[HSE06] ilmenite-type ZnGeO3 [R-3]: calculated lowest direct band-gap energy E_dir = 4.614 eV
[PBEsol] GeO2 [P1]: softest optical mode frequency at q = 0 (negative if unstable) = 22.36 cm^-1
[PET-OMat-S (machine-learned potential)] Zn6SeTe5 [P3m1, trigonal]: atomic volume = 28.6 Å³ per atom
[HSE06] M-type LuTaO4 [C2/c]: crystal density = 9.775 g/cm3, average nearest-neighbor distance = 1.952 angstrom, lattice parameter a = 6.912 angstrom, length of lattice vector b = 10.86 angstrom, lattice parameter c = 5.022 angstrom, angle β between the conventional lattice vectors a and c = 130.8 deg; vs measured: LuTaO4 (phase not stated): density = 9.75 g/cm³
[PBEsol] ordered Ba0.5Ca0.5NiRuGe2 [C222, orthorhombic]: electronic DOS in a window of about ±0.4 eV centered on the Fermi energy = 0.457 states/eV per atom, arithmetic mean of the Voigt and Reuss shear moduli = 52.02 GPa, Hill-averaged Young's modulus = 130.0 GPa, frequency of the highest optical mode at Γ in the computed cell = 285.8 cm^-1, excess enthalpy over a mechanical mixture of I-4m2 CaNiRuGe2 and I-4m2 BaNiRuGe2 = 34.32 meV/atom, Poisson's ratio (Voigt–Reuss–Hill average) = 0.249
[HSE06] hcp gold [P63/mmc, hexagonal], +0.5% uniaxial strain along [11-20]: atomic volume = 17.6 Å³ per atom; vs measured: unstrained Au (P63/mmc): volume = 17.77 Å³/atom (diffraction)
[r2SCAN] Ga4In2NP4As [P1, triclinic], -1% biaxial strain in the (100) plane: calculated lowest direct band-gap energy E_dir = 0.674 eV
[r2SCAN] NbZr2CN [C2, monoclinic]: electron-phonon coupling strength λ = 0.318, electron mean free path at 300 K = 6.112 nm
[PBEsol] PbTl2HgBr4 [C2/m, monoclinic]: calculated band gap = 1.57 eV
[r2SCAN] tantalum monophosphide (TaP) [I41md, tetragonal], -3.6% uniaxial strain along [001], other dimensions held (remark: without LO-TO splitting): highest optical phonon frequency at Γ = 431 cm^-1; vs measured: unstrained TaP (I41md): highest zone-centre phonon = 411 cm⁻¹ (single crystal, Raman at room temperature)
[r2SCAN] Au5Rh3Ti4 [C2/m, monoclinic]: mean nearest-neighbour (NN) distance of rhodium for a coordination number of 12 = 2.775 angstrom, mean nearest-neighbour (NN) distance of gold for a coordination number of 12 = 2.833 angstrom
[r2SCAN] YLaSrF8 [C2, monoclinic]: formation energy = -4.38 eV per atom
[PBEsol] KTaO3 [Pm-3m], started as P4mm (remark: doubtful): softest optical mode frequency at q = 0 (negative if unstable) = 80.84 cm^-1
[HSE12s+SOC] In3MgBa2 [Cm, monoclinic], at 1 GPa: atomic volume = 32.2 Å³ per atom
[PBEsol] Cr4N [Cmmm], at 5 GPa (remark: without LO-TO splitting): highest optical phonon frequency at Γ = 676 cm^-1
[PBEsol] Mg3AsBr3 [Pm, monoclinic] (remark: without LO-TO splitting): highest optical phonon frequency at Γ = 355 cm^-1
[PET-MAD-S 1.6+D3(BJ) (machine-learned potential)] TeAsI [P3m1, trigonal]: B0 = 23 GPa
[PBEsol] K2NiF4-type RuBa2O4 (remark: without LO-TO splitting): highest optical phonon frequency at Γ = 572 cm^-1
[r2SCAN+D3(BJ)] silicon(IV) chloride (SiCl4) [C2/c, monoclinic], at 3 GPa (remark: without LO-TO splitting): highest optical phonon frequency at Γ = 637 cm^-1
[HSE06] CuLi2As [F-43m, cubic] (remark: doubtful: it includes the strain energy of another functional's geometry): formation energy = -0.60 eV per atom
[MACE-MPA-0 (machine-learned potential)] Al4N3P [P3m1], at 9 GPa: atomic volume = 12.1 Å³ per atom
[PBEsol+SOC] Au4V [I4/m, tetragonal] (remark: not the ground state): electronic DOS in a window of about ±0.2 eV centered on the Fermi energy = 0.933 states/eV per atom, max. atomic spin moment ms = 1.759 μB, highest atom-resolved orbital moment mL in absolute value = 0.120 μB; vs measured: ordered moment = 1 μB (for V, pulsed-field magnetization)
[r2SCAN] Ni2LaAs2 [P-3m1, trigonal], on the lattice of SrNi2As2: electronic DOS in a window of about ±0.2 eV centered on the Fermi energy = 0.663 states/eV per atom, direction-averaged Drude plasma frequency = 3.961 eV, ωp (basal plane) = 4.015 eV, intraband plasma energy for polarisation parallel to the c axis = 3.851 eV, direction-averaged ρλ = 14.40 10⁻¹⁶ Ω m², resistivity–mean free path product in the basal plane = 13.80 10⁻¹⁶ Ω m²
[OFR2] InZr4MgC2 [P-6m2, hexagonal]: formation energy = -0.69 eV per atom